First-principles data

With r²SCAN, we obtain for FeSc3Se6 (R-3, #148) a shear modulus (Hill average) of 24.67 GPa, a Young's modulus (Hill average) of 65.70 GPa, an elastic constant C11 of 97.77 GPa, an elastic constant C12 of 43.63 GPa, an elastic constant C13 of 51.20 GPa and an elastic constant C33 of 98.39 GPa.

Calculations on ordered Sn0.5Si0.5Pb7 (R3m, #160) with PET-MAD-S 1.6 (machine-learned potential) yield a shear modulus (Hill average) of 11.82 GPa, a Young's modulus (Hill average) of 31.66 GPa, an elastic constant C11 of 50.99 GPa, an elastic constant C12 of 25.02 GPa, an elastic constant C13 of 22.06 GPa and an elastic constant C33 of 54.61 GPa.

With vdW-DF-cx, we obtain for InLiCs2Cl6 (Fm-3m, #225) a shear modulus (Hill average) of 16.12 GPa, a Young's modulus (Hill average) of 39.99 GPa, an elastic constant C11 of 45.50 GPa, an elastic constant C12 of 15.76 GPa and an elastic constant C44 of 17.01 GPa.

With GGA-PBEsol, we obtain for ordered Hg0.5Cd0.5Se0.5Te0.5 (P-4m2, #115) a shear modulus (Hill average) of 14.03 GPa, a Young's modulus (Hill average) of 38.24 GPa, an elastic constant C11 of 70.22 GPa, an elastic constant C12 of 29.49 GPa, an elastic constant C13 of 40.61 GPa and an elastic constant C33 of 55.20 GPa.

With PET-OMat-S (machine-learned potential), we obtain for Pt13Cr3 (Amm2, #38) (remark: not the ground state) a shear modulus (Hill average) of 77.83 GPa, a Young's modulus (Hill average) of 207.4 GPa, a Poisson's ratio (Hill average) of 0.333, a longitudinal speed of sound in a polycrystal of 4.092 km/s, a transverse speed of sound in a polycrystal of 2.050 km/s and an elastic Debye temperature of 277.1 K.

With PET-OMat-S (machine-learned potential), we obtain for ZnMg5S2Te4 (Cm, #8) a shear modulus (Hill average) of 15.44 GPa, a Young's modulus (Hill average) of 41.11 GPa, a Poisson's ratio (Hill average) of 0.331, a longitudinal speed of sound in a polycrystal of 4.138 km/s, a transverse speed of sound in a polycrystal of 2.080 km/s and an elastic Debye temperature of 224.7 K.

As measured, Li (Im-3m) has a shear modulus of 2.83 GPa (acoustic pulse-echo), a Young's modulus of 11.4 GPa (β (bcc, A2)), a C11 of 13.3 GPa (298 K, EBSD-coupled nanoindentation), a C12 of 11.44 GPa (bcc, single crystal, 298 K), a C44 of 8.8 GPa (300 K) and a Poisson's ratio of 0.3734 (cubic, 298 K). With PET-OMat-S (machine-learned potential), we obtain for Li (Im-3m) a shear modulus (Hill average) of 3.77 GPa, a Young's modulus (Hill average) of 10.32 GPa, an elastic constant C11 of 13.96 GPa, an elastic constant C12 of 12.72 GPa, an elastic constant C44 of 9.79 GPa and a Poisson's ratio (Hill average) of 0.369.

Calculations on cubic nickel diphosphide with PET-OMat-S (machine-learned potential) yield a shear modulus (Hill average) of 87.92 GPa, a Young's modulus (Hill average) of 218.8 GPa, an elastic constant C11 of 308.4 GPa, an elastic constant C12 of 59.45 GPa, an elastic constant C44 of 69.45 GPa and a Poisson's ratio (Hill average) of 0.244.